Simulation summary

Calculations on α-Zr (-2.4% biaxial strain in the (0001) plane) with DFT-PBEsol (remark: doubtful) yield a strain energy of 11.32 meV/atom. Calculations on cubic KCo₄Sb₁₂ (Im3̄, #204) with DFT-PBE yield a net magnetic moment μ of 0.00 μB/atom. With DFT-HSE06, we obtain for monoclinic In₈P₃As₅ (Pm, #6) (+2% biaxial strain in the (001) plane) a computed band-gap energy of 0.48 eV. With DFT-PBE, we obtain for tetragonal YTi₂Si₂Sb (P4mm, #99) (at 2 GPa) a mean density of states in a window of roughly ±0.2 eV centred on EF of 0.888 states/eV per atom. Calculations on trigonal MgZnO₂ (P3m1, #156) (-0.75% uniaxial strain along [0001]) with PET-OMat-S (machine-learned potential) yield an average volume per atom of 12.3 Å³/atom. With HSEsol, we obtain for cooperite (PtS) a computed minimum direct energy gap of 1.661 eV. As measured, it has a band gap of 1.4 eV (powder, diffuse reflectance). Calculations on trigonal Cu₂GaScO₄ (P3̄m1, #164) (+5.4% shear strain between [11-20] and [0001]) with TASK yield a computed minimum direct energy gap of 2.405 eV. With PET-OMAD-S (machine-learned potential), we obtain for YSc6InN8 (Cmmm) (remark: without LO-TO splitting) a top zone-centre optical mode of 657 cm-1.